Computed values

Q: What does CHGNet 0.3.0 (machine-learned potential) give for Ta3S2 (space group Aem2) (+1.5% (100) biaxial strain)?
A: The volume is 18.8 Å³/atom.
Measurements on unstrained Ta3S2 (Aem2) find a volume of 18.05 Å³/atom (diffraction).

Task: estimate the LDA result for Mo4IrPt3 (space group Pmm2) (-1.5% (001) biaxial strain).
Answer: volume 14.2 Å³/atom

Task: estimate the PET-OMat-S (machine-learned potential) result for RuNiGe2 (space group P21).
Answer: volume 13.8 Å³/atom

Q: What does SevenNet-l3i5 (machine-learned potential) give for HfPd4AuZn2 (space group R-3m)?
A: The volume is 16.1 Å³/atom.

Task: estimate the r2SCAN result for double perovskite Cs2KAgF6.
Answer: volume 19.5 Å³/atom
Measurements on it find a volume of 19.31 Å³/atom (diffraction).

Q: What does MACE-MPA-0 (machine-learned potential) give for MoIrSe2Te2 (space group P2/m)?
A: The volume is 22.1 Å³/atom.

Q: What does PET-MAD-S 1.6 (machine-learned potential) give for In2TeS (space group P4/mbm)?
A: The volume is 29.5 Å³/atom.

Q: What does GFN1-xTB (tight binding) give for SnGe2Si2 (space group R3m) (-1.2% (0001) biaxial strain)?
A: The volume is 24.3 Å³/atom.

Task: estimate the PBEsol result for half-Heusler TaFeSb (space group F-43m).
Answer: volume 17.0 Å³/atom

Q: What does GFN1-xTB (tight binding) give for W3MoSe8 (space group Pmm2) (-3% uniaxial strain along [010])?
A: The volume is 18.6 Å³/atom.

Task: estimate the LAK result for In2AlSb3 (space group P3m1) (+2% strain applied along the [11-20] axis).
Answer: volume 35.5 Å³/atom

Task: estimate the r2SCAN result for L12 AuAg3.
Answer: volume 17.3 Å³/atom